α-Li2O (+2.4% (001) biaxial strain) was studied in r2SCAN+D3(BJ), where its volume per atom equals 8.3 Å^3/atom. When unstrained Li2O (Fm-3m) is measured, the volume is 8.23 Å³/atom (diffraction).